DFT results

Sc2BiO in P4/nmm by r2SCAN+rVV10 -> mass per unit volume 6.58 g/cc, energy above the lowest-energy combination of other phases 425 meV/atom, cohesive energy 5.12 eV per atom, D(EF) 0.42 per eV per atom
Zr5N2 (71-1) in C2/c by r2SCAN+rVV10 -> electron work function 3.28 eV
HgCd2O3 in Immm by HSE06 -> calculated bandgap 0.00 eV
double perovskite Ba2NiWO6, transition: Néel by r2SCAN+U fit to orders -> Néel temperature in the mean-field approximation from a fit to the energies of magnetic configurations 44 K, Curie-Weiss temperature from energy mapping -46 K, magnon bandwidth W from a fit to the energies of magnetic configurations 12 meV
GaSe in P-6m2 by HSE06 -> calculated bandgap 1.85 eV [experimental value: band gap 2.0 eV (300 K)]
Na4PbO4 (110) in P-1 by r2SCAN+rVV10 -> surface energy 0.64 J m-2
Ba5SiO4Br6 in C2/c by HSE06 -> calculated bandgap 5.79 eV
SbSiTe3 in R-3 by HSE06 -> magnetic moment 0.00 μB per atom
delta′-Ti2N by r2SCAN -> shear modulus 115 GPa, modulus of elasticity 289 GPa
Nd5AgSe8 in I-4 by r2SCAN+rVV10 -> mass per unit volume 6.91 g/cc, energy above the lowest-energy combination of other phases 20 meV/atom
Ho6P5 in C2/m by r2SCAN -> particle elongation (Gibbs–Wulff construction) 1, ECS flatness 1.001, largest {hkl} Wulff area fraction 67 %, weighted surface energy of the Wulff shape 0.87 J m-2, formation energy of a 5 nm nanoparticle -1.508 eV per atom, sphericity of the Wulff shape 0.81
LiBSe2 in I-42d by r2SCAN -> magnetic moment 0.00 μB per atom
K3V5O14 in P31m by r2SCAN -> mass per unit volume 3.02 g/cc, energy above the lowest-energy combination of other phases -12 meV/atom, cohesive energy 5.53 eV per atom
double perovskite Sr2NdBiO6 by r2SCAN+rVV10 -> shear modulus 61 GPa, modulus of elasticity 157 GPa
Sc2SeS2 in Fddd, neutral sulfur monovacancy (VS) by r2SCAN -> net moment change per monovacancy (ΔM_vac) 0.00 μ_B
Lu3Os2Ga9 (011) in Immm by r2SCAN -> surface energy 1.30 J m-2
AuGeTe in P-3m1 by r2SCAN+rVV10 -> atomic volume 24.6 Å³ per atom
Na8Tl7Ni8InF48 in P312 by HSE06 -> calculated bandgap 4.03 eV
Li4Sr3Si2N6 in C2/m by HSE06 -> calculated smallest valence-to-conduction band separation at the same k-point 3.25 eV, calculated Eg (with SOC) 3.23 eV
LiIn (111) in Fd-3m by PBEsol -> electron work function 3.34 eV
Cs2Th3Te6 in C2/m by r2SCAN+rVV10 -> atomic volume 42.9 Å³ per atom
Bi15Mg32NbO72 in P3 by HSE06 -> calculated bandgap 2.92 eV
CrO(PO4) in P4/n by r2SCAN+U+rVV10 -> mass per unit volume 3.55 g/cc, energy above the lowest-energy combination of other phases 37 meV/atom
Ba24Bi15TaO64 in R3m by HSE06 -> calculated bandgap 3.02 eV